1. BaBiO2Br (space group I4mm), -1% uniaxial strain along [110]: PET-OMAD-S (machine-learned potential) mean atomic volume 21.9 Å³/atom
2. ZrMoC<sub>2</sub> (space group P4/mmm), +1.5% (001) biaxial strain: PBEsol mean atomic volume 11.5 Å³/atom
3. YMoSe3 (space group P3m1), -0.75% uniaxial strain along [11-20]: PBE+D3(BJ) mean atomic volume 25.6 Å³/atom
4. CuBiH<sub>4</sub> (space group Cmmm), at 4 gigapascals: PBE+D3(BJ) mean atomic volume 10.2 Å³/atom
5. SnS<sub>2</sub> (space group Fd-3m): PBE+D3(BJ) mean atomic volume 23.2 Å³/atom
6. Pt (space group Im-3m): GFN1-xTB (tight binding) mean atomic volume 17.2 Å³/atom [observed: Pt (Fm-3m): volume = 15.09 Å³/atom (diffraction)]
7. ordered MgTe<sub>0.5</sub>Se<sub>0.5</sub> (space group P-6m2): PET-OMat-S (machine-learned potential) mean atomic volume 23.9 Å³/atom
8. L12 Ni<sub>3</sub>Pd (space group Pm-3m), magnetic ordering: ferromagnetic: PBEsol mean atomic volume 11.5 Å³/atom